Computed values

| crystal | space group | theory | remark | result | experiment |
|---|---|---|---|---|---|
| tetragonal La24AcAs23 | I4/mmm, no. 139 | r2SCAN+rVV10 | the magnetic order is undecided | largest site-resolved magnetic moment 0.14 μB; saturation magnetisation μ_0M_s 0.03 T; abs((N_↑ − N_↓)/(N_↑ + N_↓)) at EF 18 % | - |
| Cu3Nb2O8 | P-1 | r2SCAN+U | - | largest site-resolved magnetic moment 0.71 μB; saturation magnetisation μ_0M_s 0.00 T; energy of the lowest non-ferromagnetic order relative to the ferromagnetic state -7 meV per magnetic atom | ordered moment 0.69 μB (triclinic, polar helicoidal magnetic phase, powder, for Cu, 1.6 K) |
| MoGa6Al7Sb6As7N | R3 | r2SCAN+rVV10 | the magnetic order is undecided | largest site-resolved magnetic moment 1.68 μB; saturation magnetisation μ_0M_s 0.05 T; energy of the lowest non-ferromagnetic order relative to the ferromagnetic state 0.0 meV per magnetic atom | - |
| rhombohedral Pb5Ru8O26 | R-3m, no. 166 | DFT-r2SCAN | - | largest site-resolved magnetic moment 1.07 μB; saturation magnetisation μ_0M_s 0.00 T; abs((N_↑ − N_↓)/(N_↑ + N_↓)) at EF 0.00 % | - |
| tetragonal Li3Rh4AgCd4Sn4 | P-42m, no. 111 | r2SCAN+rVV10 | the magnetic order is undecided | largest site-resolved magnetic moment 0.31 μB; saturation magnetisation μ_0M_s 0.00 T; abs((N_↑ − N_↓)/(N_↑ + N_↓)) at EF 0.00 %; energy of the lowest non-ferromagnetic order relative to the ferromagnetic state -3 meV per magnetic atom | - |
| hexagonal UAl26B54 | P6/mmm, no. 191 | DFT-r2SCAN | the magnetic order is undecided | largest site-resolved magnetic moment 1.35 μB; saturation magnetisation μ_0M_s 0.03 T; abs((N_↑ − N_↓)/(N_↑ + N_↓)) at EF 21 % | - |
| triclinic Nb5Sb9Se20 | P1, no. 1 | r2SCAN+D4 | the magnetic order is undecided | largest site-resolved magnetic moment 0.91 μB; saturation magnetisation μ_0M_s 0.03 T; abs((N_↑ − N_↓)/(N_↑ + N_↓)) at EF 60 %; energy of the lowest non-ferromagnetic order relative to the ferromagnetic state 0.0 meV per magnetic atom | - |
| triclinic Y7AlTcSi7O28 | P1, no. 1 | DFT-r2SCAN | the magnetic order is undecided | largest site-resolved magnetic moment 1.79 μB; saturation magnetisation μ_0M_s 0.06 T; energy of the lowest non-ferromagnetic order relative to the ferromagnetic state 0.0 meV per magnetic atom | - |
| triclinic Zn2FeRu(P2O7)2 | P-1, no. 2 | r2SCAN+rVV10 | the magnetic order is undecided | largest site-resolved magnetic moment 3.42 μB; saturation magnetisation μ_0M_s 0.19 T; energy of the lowest non-ferromagnetic order relative to the ferromagnetic state -1 meV per magnetic atom | - |
| orthorhombic Hf3Co2Si3 | Cmcm, no. 63 | DFT-r2SCAN | the magnetic order is undecided | largest site-resolved magnetic moment 0.67 μB; saturation magnetisation μ_0M_s 0.13 T; abs((N_↑ − N_↓)/(N_↑ + N_↓)) at EF 24 %; energy of the lowest non-ferromagnetic order relative to the ferromagnetic state 1 meV per magnetic atom | - |
| tetragonal Ba39RuO40 | P4/m, no. 83 | DFT-r2SCAN | - | largest site-resolved magnetic moment 1.37 μB; saturation magnetisation μ_0M_s 0.00 T; energy of the lowest non-ferromagnetic order relative to the ferromagnetic state -1 meV per magnetic atom | - |
| orthorhombic LaFe3 | Cmcm, no. 63 | DFT-r2SCAN | - | largest site-resolved magnetic moment 2.79 μB; saturation magnetisation μ_0M_s 0.00 T; abs((N_↑ − N_↓)/(N_↑ + N_↓)) at EF 0.00 %; energy of the lowest non-ferromagnetic order relative to the ferromagnetic state -5 meV per magnetic atom | - |
| orthorhombic Ba2CuO3 | Immm, no. 71 | r2SCAN+U | - | largest site-resolved magnetic moment 0.50 μB; saturation magnetisation μ_0M_s 0.00 T | - |
| monoclinic Al9O14 | C2/m, no. 12 | DFT-r2SCAN | the magnetic order is undecided | largest site-resolved magnetic moment 0.24 μB; saturation magnetisation μ_0M_s 0.05 T; abs((N_↑ − N_↓)/(N_↑ + N_↓)) at EF 100 %; energy of the lowest non-ferromagnetic order relative to the ferromagnetic state 0.0 meV per magnetic atom | - |
| CuGeO3 | R-3 | r2SCAN+U | - | largest site-resolved magnetic moment 0.70 μB; saturation magnetisation μ_0M_s 0.00 T; energy of the lowest non-ferromagnetic order relative to the ferromagnetic state -32 meV per magnetic atom | - |
| rhombohedral Cs2Ti9Pb5Bi6 | R-3m, no. 166 | r2SCAN+rVV10 | the magnetic order is undecided | largest site-resolved magnetic moment 0.76 μB; saturation magnetisation μ_0M_s 0.04 T; abs((N_↑ − N_↓)/(N_↑ + N_↓)) at EF 5 %; energy of the lowest non-ferromagnetic order relative to the ferromagnetic state 0.0 meV per magnetic atom | - |